DFT results

In experiments on Pt3Ti (Pm-3m), the volume is 14.80 Å³/atom (diffraction). At the MS-PBEl level, L12 Pt3Ti (space group No. 221) shows a volume of 15 Å³ per atom.
At the r²SCAN level, trigonal CMoN4Nb4 (space group No. 156) shows a volume of 11 Å³ per atom.
According to AM05, tetragonal AgPd2W (space group No. 123) has a volume of 15 Å³ per atom.
According to SG4, rhombohedral CsLaO2 (space group No. 166) has a hole mass (harmonic mean over directions) of 1.079 m_e.
At the GGA-PBEsol level, rhombohedral Ag3F7Ti (space group No. 160) shows a volume of 13 Å³ per atom.
At the HSE06 level, monoclinic O6Pb3W (space group No. 12) shows a volume of 16 Å³ per atom.
At the DD-RSH-CAM+SOC level, orthorhombic LaMoN3 (space group No. 26) (uniaxial strain ∥ [010]: +1.6%) shows a calculated band gap of 1.9 eV.
At the r²SCAN level, cubic ordered Si0.5Ge0.125Sn0.375 (space group No. 215) (remark: without LO-TO splitting) shows a top optical phonon of 366 cm⁻¹.
At the B1WC level, monoclinic NbO7Sr2Ta (space group No. 8) (biaxial ε_∥ = -4.5%, (001) plane) shows a calculated smallest direct gap of 5.789 eV.
At the HSE06 level, hexagonal MoSiZr (space group No. 189) shows a calculated band gap of 0.0 eV.
At the MACE-MPA-0 (machine-learned potential) level, tetragonal BaBi2Mn2 (space group No. 139) (pressure: 2 GPa) (remark: without LO-TO splitting) shows a top optical phonon of 169 cm⁻¹.
At the LDA level, tetragonal La2Ni3P4 (space group No. 115) shows a volume of 16 Å³ per atom.
According to SevenNet-l3i5 (machine-learned potential), SnGeSiO6 (space group P312) has a shear modulus (Hill average) of 120.9 GPa, a Young's modulus (Hill average) of 299.3 GPa, an elastic constant C11 of 373.8 GPa, an elastic constant C12 of 121.1 GPa, an elastic constant C13 of 105.0 GPa and an elastic constant C33 of 308.2 GPa.
At the HSE06 level, cubic Ag3CrS4 (space group No. 215) (remark: doubtful) shows a bulk modulus of 23 GPa.
At the GGA-PBEsol level, Ti2Rh2Co3Ni (space group Fmmm) (+1.2% uniaxial strain along [001]) shows a volume of 12 Å³ per atom.
According to GGA-PBEsol, monoclinic SSe2Te3Zn6 (space group No. 5) (remark: without LO-TO splitting) has a top optical phonon of 203 cm⁻¹.